formula, symmetry, system, functional, result, measured
Ti2CuAg3, P-6m2, +0.75% biaxial strain in the (11-20) plane, r2SCAN, lowest optical phonon at the zone centre (negative if imaginary) 36.47 cm⁻¹, -
cubic rhenium trioxide, Pm3̄m, [111] axis strained uniaxially by +0.5%, r²SCAN+D3(BJ)-ATM, calculated band gap 0.00 eV, "unstrained ReO3 (Pm-3m): band gap = 0 eV (a metal, no gap)"